Ta2Sn in P63/mmc / SCAN / density of states within about 0.2 eV of the Fermi level: 0.727 states/eV per atom
3R-ScAgO₂ / PBEsol / lattice constant a: 3.196 Å / lattice constant c: 18.42 Å / density: 5.652 g/cm³ / mean distance to the nearest neighbour: 2.064 Å [lab value: a = 3.211, c = 18.538 Å (3-layer polytype, powder)]